Calculated properties

[r2SCAN meta-GGA] SrIrRhO₆ (P-31c, #163): net magnetization = 0.22 μB/atom
[MS-PBEl] CaMoO₄ (P4/nbm, #125): calculated bandgap energy = 3.19 eV; vs experiment: CaMoO4 (I41/a): band gap = 3.87 eV (powder, optical band gap)